Computed values

At the AM05 level, MoRh5 (space group P-62m) shows a density of states within about 0.2 eV of the Fermi level of 1.142 states/eV per atom.
At the PET-MAD-S 1.6 (machine-learned potential) level, C$_2$In$_2$TaTi$_3$ (space group P3m1, no. 156) shows a volume of 15.1 Å³/atom.
According to HSE06, NbRh (space group Pm$\bar{3}$m, no. 221) (same cell size and shape as MnRh) (remark: without LO-TO splitting) has a highest zone-center phonon frequency of 74 cm-1.
According to PBEsol, Ge$_5$SSe$_2$Te$_2$ (space group R3m, no. 160) (ε$_{biax}$ = +2% in the (0001) plane) has a calculated smallest direct gap of 0.336 eV.
According to r²SCAN, LiVN2 (space group I-42d) (remark: without LO-TO splitting) has a highest zone-center phonon frequency of 918 cm-1.
According to r²SCAN, B$_2$NP (space group P$\bar{4}$m2, no. 115) (ε$_{biax}$ = +1.5% in the (110) plane) has an energy relative to the unstrained cell of 6.426 meV/atom and a mean in-plane stress, positive in tension of 8.095 GPa.
According to PBEsol, TlGa2Al3As6 (space group P3m1) (remark: without LO-TO splitting) has a highest zone-center phonon frequency of 363 cm-1.
At the optPBE-vdW level, AuInMg (space group F$\bar{4}$3m, no. 216) shows an elastic constant C44 of 18.22 GPa, a Poisson's ratio (Hill average) of 0.369, a longitudinal speed of sound in a polycrystal of 3.249 km/s, a transverse speed of sound in a polycrystal of 1.481 km/s and an elastic Debye temperature of 174.0 K.
According to PBEsol, Cd$_2$HgTe$_6$Zn$_3$ (space group P3m1, no. 156) has an elastic constant C13 of 29.41 GPa, an elastic constant C33 of 81.90 GPa, an elastic constant C44 of 15.58 GPa, a Poisson's ratio (Hill average) of 0.325, a longitudinal speed of sound in a polycrystal of 3.331 km/s and a transverse speed of sound in a polycrystal of 1.695 km/s.
At the PBEsol level, LaCu (space group R-3m) (remark: doubtful) shows a mean Fermi velocity of 3.054 10⁵ m/s, a Drude plasma energy (mean over directions) of 3.716 eV and a Drude plasma energy (in the basal plane) of 3.942 eV.
According to PBEsol, B$_3$N$_2$P (space group I$\bar{4}$m2, no. 119) has a volume of 7.6 Å³/atom.
At the PBEsol level, AgCa$_6$Pt (space group Amm2, no. 38) (uniaxial strain ε = +0.75% along [010]) shows a lowest optical phonon at the zone centre (negative if imaginary) of 56.61 cm⁻¹.
At the r2SCAN+rVV10 level, Ga2AlNP2 (space group I-4m2) (+3% uniaxial strain along [001], other dimensions held) shows an energy relative to the unstrained cell of 7.950 meV/atom and a uniaxial stress, positive in tension of 5.006 GPa.
According to PBEsol, AuFRb$_2$ (space group Cmcm, no. 63) has a formation energy of -1.35 eV/atom.
When NbSe2 (P-6m2) is measured, the volume is 21.56 Å³/atom (diffraction). At the r2SCAN+D3(BJ) level, 1T-NbSe$_2$ shows a volume of 21.8 Å³/atom.
According to MS2, full-Heusler AlFe$_2$Ta (ε$_{biax}$ = +2.4% in the (110) plane) has an energy relative to the unstrained cell of 20.31 meV/atom and a mean in-plane stress, positive in tension of 11.08 GPa.